Compound	Space group	System	Functional	Remark	Result	measured
monoclinic F14NbSr2Ta	Pm, monoclinic	+1.5% biaxial strain parallel to (001)	PBEsol	-	static dielectric constant 10.6	-
tetragonal AuNiTi2	P4mm, tetragonal	-2.4% biaxial strain parallel to (100)	MACE-MPA-0 (machine-learned potential)	without LO-TO splitting	top zone-centre optical mode 288 cm⁻¹	-
LaSc2Si3	P4/mmm	on the lattice of LaSc2Al3	PBEsol	-	calculated band-gap energy 0.00 eV	-
tetragonal As4Cu2GeSi	I-42m, tetragonal	-	PBEsol	without LO-TO splitting	top zone-centre optical mode 406 cm⁻¹	-
tetragonal Rh3TiY2	P4/mmm, tetragonal	in the Sc2TiRh3 lattice	HSE06	-	near-Fermi-level density of states (DOS, window half-width ≈ 0.2 eV) 0.558 states/eV per atom	-
orthorhombic K2Mg3P4Pb	C222, orthorhombic	-	PET-OMat-S (machine-learned potential)	-	cell volume per atom 27.1 A^3/atom	-
Hf2RhAu3	P4mm	-0.5% uniaxial strain along [110]	PBEsol	-	minimum optical phonon frequency ω_min at the Γ point (imaginary modes negative) 70.73 cm⁻¹	-
tetragonal Hg4S3Te	P-4m2, tetragonal	-	PET-OMat-S (machine-learned potential)	-	formation energy from the elements -0.12 eV/atom	-
In5NAs3Sb	R3m	-	optB88-vdW	doubtful: it includes the strain energy of another functional's geometry	formation energy from the elements 0.02 eV/atom	-
monoclinic AsBr5K2	C2, monoclinic	-	PBEsol	-	formation energy from the elements -1.20 eV/atom	-
orthorhombic Ge6TaTi2	C222, orthorhombic	-	PBEsol	-	ρ(300 K) 17.7 micro-ohm cm	-
trigonal S3Se2Sn3Te	P3m1, trigonal	-	RPA@r²SCAN	doubtful: it includes the strain energy of another functional's geometry	formation energy from the elements -0.39 eV/atom	-
orthorhombic B2Cr3V	Fmm2, orthorhombic	-	r²SCAN	-	longest center-to-vertex distance in the B coordination polyhedron 2.213 Å	-
B3 magnesium selenide	-	-	DD-RSH-CAM	-	calculated band-gap energy 4.45 eV	band gap 4.05 eV (zinc blende, 300 K)
orthorhombic CrMoTi	Imma, orthorhombic	-	PET-OMat-S (machine-learned potential)	-	cell volume per atom 15.2 A^3/atom	-
tetragonal As2CuO2Y2Zn	P-4m2, tetragonal	+2.4% biaxial strain parallel to (110)	MACE-MPA-0 (machine-learned potential)	-	minimum optical phonon frequency ω_min at the Γ point (imaginary modes negative) 49.23 cm⁻¹	-
tetragonal Ga5LaRh	P4/mmm, tetragonal	-	PET-OMAD-S (machine-learned potential)	-	G_Hill 48.49 GPa; E_VRH 122.4 GPa; elastic tensor component C11 157.3 GPa; elastic tensor component C12 36.72 GPa; elastic tensor component C13 56.14 GPa; elastic tensor component C33 160.4 GPa	-
tetragonal LiNaRb2Te2	P-4m2, tetragonal	-	r²SCAN	-	calculated band-gap energy 2.71 eV	-
orthorhombic FeNbV	Imma, orthorhombic	+2.4% biaxial strain parallel to (010)	r²SCAN	doubtful	minimum optical phonon frequency ω_min at the Γ point (imaginary modes negative) 150.5 cm⁻¹	-
tetragonal Sn2Ti	I4/mmm, tetragonal	-	PET-OMAD-S (machine-learned potential)	-	cell volume per atom 20.5 A^3/atom	-
orthorhombic GaMgRu	Pmmm, orthorhombic	+0.8% biaxial strain parallel to (100)	HSE06	-	calculated band-gap energy 0.00 eV	-
orthorhombic Al4AsP2Sb	Amm2, orthorhombic	+0.75% biaxial strain parallel to (001)	LDA	-	cell volume per atom 22.7 A^3/atom	-
tetragonal AsBa2	I4/mmm, tetragonal	-	optB88-vdW	-	calculated band-gap energy 0.00 eV	-
Al4As3Bi	P-43m	on the lattice of Ga4As3Bi	HSE06	without LO-TO splitting	top zone-centre optical mode 387 cm⁻¹	-
tetragonal HgSTe4Zn4	I-4, tetragonal	-	PBEsol	-	formation energy from the elements -0.41 eV/atom	-
tetragonal AuCu	I41/amd, tetragonal	-	r²SCAN	-	ρ(300 K) 3.3 micro-ohm cm	AuCu (Fm-3m): resistivity 14 μΩ cm (atomically disordered)
ZrWN2	P-6	-	PET-MAD-S 1.6 (machine-learned potential)	without LO-TO splitting	top zone-centre optical mode 705 cm⁻¹	-
triclinic Ba2LaO6Ru	P-1, triclinic	under biaxial strain of +1% in the (100) plane, other dimensions fixed	r²SCAN	not the ground state	calculated band-gap energy 1.00 eV	-
NH4At	Imm2	-2% biaxial strain in the (001) plane	N12	without LO-TO splitting	top zone-centre optical mode 3356 cm⁻¹	-
wurtzite boron monophosphide	-	-2.4% [0001] uniaxial strain	r²SCAN	-	static dielectric constant 8.8	unstrained BP (F-43m): static permittivity 11
cubic Mo2Nb	Fd-3m, cubic	-	r²SCAN	-	near-Fermi-level density of states (DOS, window half-width ≈ 0.4 eV) 1.011 states/eV per atom; highest zone-center phonon frequency of the computed cell 357.3 cm⁻¹	-
orthorhombic Ag4Al	Cmmm, orthorhombic	-	HSE06	without LO-TO splitting	top zone-centre optical mode 265 cm⁻¹	-